Simulation summary

PET-OMAD-S (machine-learned potential) gives VB3 [R-3m, #166] an elastic constant C44 of 209.1 GPa, a Poisson's ratio (Hill average) of 0.173, a longitudinal speed of sound in a polycrystal of 10.80 km/s, a transverse speed of sound in a polycrystal of 6.794 km/s and an elastic Debye temperature of 1100 K.
MACE-MPA-0 (machine-learned potential) predicts that InAg2NaCl6 [R3, #146] has an elastic constant C44 of 4.78 GPa, a Poisson's ratio (Hill average) of 0.391, a longitudinal speed of sound in a polycrystal of 3.049 km/s, a transverse speed of sound in a polycrystal of 1.288 km/s and an elastic Debye temperature of 146.8 K.
PET-MAD-S 1.6 (machine-learned potential) gives InAu2Mg4 [R-3m, #166] an elastic constant C44 of 20.43 GPa, a Poisson's ratio (Hill average) of 0.361, a longitudinal speed of sound in a polycrystal of 3.521 km/s, a transverse speed of sound in a polycrystal of 1.644 km/s and an elastic Debye temperature of 202.5 K.
Stillinger-Weber (force field) gives CdZn5Te6 [R3m] an elastic constant C44 of 17.58 GPa, a Poisson's ratio (Hill average) of 0.322, a longitudinal speed of sound in a polycrystal of 3.685 km/s, a transverse speed of sound in a polycrystal of 1.888 km/s and an elastic Debye temperature of 204.3 K.
DFT-r2SCAN predicts that Sr3NF3 [Pm-3m, #221] has an elastic constant C44 of 33.76 GPa, a Poisson's ratio (Hill average) of 0.233, a longitudinal speed of sound in a polycrystal of 5.476 km/s, a transverse speed of sound in a polycrystal of 3.233 km/s and an elastic Debye temperature of 396.0 K.
SevenNet-0 (machine-learned potential) gives LaRu2AsP [I4mm] an elastic constant C44 of 5.03 GPa, a Poisson's ratio (Hill average) of 0.422, a longitudinal speed of sound in a polycrystal of 4.041 km/s, a transverse speed of sound in a polycrystal of 1.487 km/s and an elastic Debye temperature of 189.3 K.
MACE-MPA-0 (machine-learned potential) gives Ti2NbTaC2 [P3m1, #156] an elastic constant C44 of 35.60 GPa, a Poisson's ratio (Hill average) of 0.342, a longitudinal speed of sound in a polycrystal of 5.981 km/s, a transverse speed of sound in a polycrystal of 2.934 km/s and an elastic Debye temperature of 411.8 K.
PET-OMAD-S (machine-learned potential) gives TaTi2Al4 [I4/mmm] an elastic constant C44 of 71.78 GPa, a Poisson's ratio (Hill average) of 0.241, a longitudinal speed of sound in a polycrystal of 6.151 km/s, a transverse speed of sound in a polycrystal of 3.592 km/s and an elastic Debye temperature of 471.2 K.
DFT-PBEsol gives Al2In2AsSb3 [P3m1, #156] an elastic constant C44 of 19.97 GPa, a Poisson's ratio (Hill average) of 0.293, a Vickers hardness (empirical estimate) of 3.667 GPa, a longitudinal speed of sound in a polycrystal of 4.090 km/s, a transverse speed of sound in a polycrystal of 2.212 km/s and an elastic Debye temperature of 235.8 K.
PET-OMat-S (machine-learned potential) predicts that Bi2ScAlO6 [R-3] has an elastic constant C44 of 64.36 GPa, a Poisson's ratio (Hill average) of 0.240, a longitudinal speed of sound in a polycrystal of 5.376 km/s, a transverse speed of sound in a polycrystal of 3.144 km/s and an elastic Debye temperature of 446.8 K.
PET-MAD-S 1.6 (machine-learned potential) predicts that CuAgSn [R-3m] has an elastic constant C44 of 10.89 GPa, a Poisson's ratio (Hill average) of 0.373, a longitudinal speed of sound in a polycrystal of 3.602 km/s, a transverse speed of sound in a polycrystal of 1.622 km/s and an elastic Debye temperature of 203.3 K.
DFT-PBEsol gives AuRu2Y3 [P4/mmm, #123] an elastic constant C44 of 40.62 GPa, a Poisson's ratio (Hill average) of 0.327, a longitudinal speed of sound in a polycrystal of 4.326 km/s, a transverse speed of sound in a polycrystal of 2.193 km/s and an elastic Debye temperature of 269.5 K.
SevenNet-l3i5 (machine-learned potential) predicts that AlCuNiTi [P-6m2, #187] has an elastic constant C44 of 31.30 GPa, a Poisson's ratio (Hill average) of 0.362, a longitudinal speed of sound in a polycrystal of 5.609 km/s, a transverse speed of sound in a polycrystal of 2.606 km/s and an elastic Debye temperature of 364.5 K.
PBEsol+D3 predicts that Sr2LiNSe [P4/mmm, #123] has an elastic constant C44 of 33.51 GPa, a Poisson's ratio (Hill average) of 0.203, a longitudinal speed of sound in a polycrystal of 5.175 km/s, a transverse speed of sound in a polycrystal of 3.159 km/s and an elastic Debye temperature of 377.6 K.
PET-OMAD-S (machine-learned potential) gives Ru7Pt [P-6m2] an elastic constant C44 of 136.5 GPa, a Poisson's ratio (Hill average) of 0.276, a longitudinal speed of sound in a polycrystal of 6.201 km/s, a transverse speed of sound in a polycrystal of 3.451 km/s and an elastic Debye temperature of 480.3 K.
MACE-MPA-0 (machine-learned potential) predicts that AuTi4AsC2 [P-6m2, #187] has an elastic constant C44 of 49.84 GPa, a Poisson's ratio (Hill average) of 0.329, a longitudinal speed of sound in a polycrystal of 5.396 km/s, a transverse speed of sound in a polycrystal of 2.725 km/s and an elastic Debye temperature of 380.7 K.
MACE-MPA-0 (machine-learned potential) gives Pb2AcNaSe4 [I4/mmm, #139] an elastic constant C44 of 13.57 GPa, a highest zone-centre vibration of the computed cell of 135.2 cm⁻¹, a Poisson's ratio (Hill average) of 0.279, a longitudinal speed of sound in a polycrystal of 3.220 km/s, a transverse speed of sound in a polycrystal of 1.783 km/s and an elastic Debye temperature of 190.1 K.
PET-OMAD-S (machine-learned potential) predicts that In3Ga2As4Bi [R3m] has an elastic constant C44 of 18.90 GPa, a Poisson's ratio (Hill average) of 0.320, a longitudinal speed of sound in a polycrystal of 3.596 km/s, a transverse speed of sound in a polycrystal of 1.849 km/s and an elastic Debye temperature of 203.8 K.
DFT-r2SCAN gives wakefieldite (VYO4) an elastic constant C44 of 49.99 GPa, a highest zone-centre vibration of the computed cell of 915.1 cm⁻¹, a Poisson's ratio (Hill average) of 0.332, a longitudinal speed of sound in a polycrystal of 7.078 km/s, a transverse speed of sound in a polycrystal of 3.551 km/s and an elastic Debye temperature of 500.0 K. In the lab, it shows a C44 of 48.2 GPa (zircon, 300 K, ultrasonic). In the lab, VYO4 (I41/amd) shows a Poisson's ratio of 0.33 (single crystal, Nd-doped).
SevenNet-0 (machine-learned potential) gives W3Mo2C5 [P-6m2] an elastic constant C44 of 142.6 GPa, a Poisson's ratio (Hill average) of 0.337, a longitudinal speed of sound in a polycrystal of 6.679 km/s, a transverse speed of sound in a polycrystal of 3.309 km/s and an elastic Debye temperature of 504.5 K.
PET-OMat-S (machine-learned potential) gives Ga2SrS4 [I422, #97] an elastic constant C44 of 19.00 GPa, a highest zone-centre vibration of the computed cell of 379.6 cm⁻¹, a Poisson's ratio (Hill average) of 0.255, a longitudinal speed of sound in a polycrystal of 4.251 km/s, a transverse speed of sound in a polycrystal of 2.439 km/s and an elastic Debye temperature of 278.4 K.
PET-MAD-S 1.6 (machine-learned potential) predicts that ZnCd3Mg2S6 [P-4m2, #115] has an elastic constant C44 of 29.16 GPa, a Poisson's ratio (Hill average) of 0.356, a longitudinal speed of sound in a polycrystal of 4.812 km/s, a transverse speed of sound in a polycrystal of 2.276 km/s and an elastic Debye temperature of 266.6 K.
PET-OMat-S (machine-learned potential) gives FeTi2B6 [R-3m, #166] an elastic constant C44 of 167.3 GPa, a Poisson's ratio (Hill average) of 0.191, a longitudinal speed of sound in a polycrystal of 10.07 km/s, a transverse speed of sound in a polycrystal of 6.224 km/s and an elastic Debye temperature of 1009 K.
DFT-PBEsol predicts that Tl2ZnSiTe4 [I-42m] has an elastic constant C44 of 17.02 GPa, a Poisson's ratio (Hill average) of 0.276, a longitudinal speed of sound in a polycrystal of 2.601 km/s, a transverse speed of sound in a polycrystal of 1.447 km/s and an elastic Debye temperature of 156.0 K.